According to GW (G0W0@PBE), ordered AlTe0.25Se0.25S0.5 (P3m1, No. 156) (under 3 GPa pressure) has a calculated energy gap of 1.06 eV.
According to DFT-r2SCAN, Sc3Co2Ge3 (Cmcm, No. 63) (biaxially strained by +1% in the (001) plane) has an atomic volume of 16.5 Å³ per atom. As measured, unstrained Sc3Co2Ge3 (Cmcm) has a volume of 16.76 Å³/atom (diffraction).
According to DFT-PBEsol, TaP (P-6m2, No. 187) has a DOS near EF (about ±0.2 eV) of 0.153 states/eV per atom, an average vF of 3.655 10⁵ m/s, a Hill-averaged shear modulus GH of 133.4 GPa, an aggregate Young's modulus Y (VRH) of 332.0 GPa, an elastic modulus C11 of 309.1 GPa and an elastic modulus C12 of 125.7 GPa.
According to DFT-HSE06, O3-NaCoO2 (R-3m) has a calculated energy gap of 4.04 eV.
At the DFT-PBE level, 4H-SiC (P63mc, No. 186) shows an atomic volume of 10.5 Å³ per atom. Measurements on SiC (R3m) find a volume of 10.36 Å³/atom (diffraction).
According to PW91, YMn2O4 (C2/c, No. 15) (remark: not the ground state) has a largest on-site spin moment of 4.561 μB.
At the r2SCAN+rVV10 level, SnPtS2Se2 (P3m1, No. 156) shows a K0 of 41 GPa.
According to PBE+U, CoNbO2F2 (C2/c) has an enthalpy of formation of -2.48 eV atom⁻¹.
According to DFT-PBEsol, ordered In0.4Al0.6P (Imm2, No. 44) (biaxially strained by -2% in the (100) plane) has a calculated smallest direct gap of 1.110 eV.
At the DFT-r2SCAN level, ZrGeTe (P4/nmm) shows a Hill-averaged shear modulus GH of 35.73 GPa, an aggregate Young's modulus Y (VRH) of 83.20 GPa, an elastic modulus C11 of 170.9 GPa, an elastic modulus C12 of 39.11 GPa, an elastic modulus C13 of 19.64 GPa and an elastic modulus C33 of 24.76 GPa.
At the DFT-PBE level, tetragonal perovskite PbVO3 (AFM stacking of FM (001) layers) (remark: doubtful: it includes the strain energy of another functional's geometry) shows a ΔE with respect to the FM-initialized state of 8.36 meV per V atom.
At the DFT-PBE level, NaBiSn2O6 (P4mm) shows an electron band mass of 0.26 m₀.
At the rSCAN level, CaMn2As2 (P-3m1, No. 164) (biaxially strained by -2% in the (0001) plane) (remark: doubtful: the gap is so narrow that the bands may be crossed or inverted) shows a calculated smallest direct gap of 0.994 eV.
At the DFT-PBEsol level, CrCo2NiB4 (Pm, No. 6) shows a theoretical density of 7.245 g/cm3, a nearest-neighbor distance averaged over all atoms of 1.955 Å, an a-axis lattice constant of 3.980 Å, a lattice parameter b of 2.979 Å, a lattice parameter c of 5.255 Å and an angle β between the conventional lattice vectors a and c of 91.49 deg.
According to DFT-PBEsol, ZrNbCN (P4/mmm, No. 123) (P4/mmm-ordered, unlike-pair fraction 33%) has a DOS near EF (about ±0.4 eV) of 0.380 states/eV per atom.
According to PBE+D3(BJ), HfSiO4 (F-43m, No. 216) (uniaxially strained by -3.6% along [111]) has an energy difference ΔE with respect to the unstrained lattice of 7.016 meV per atom and a σ (uniaxial, tension positive) of -2.570 GPa.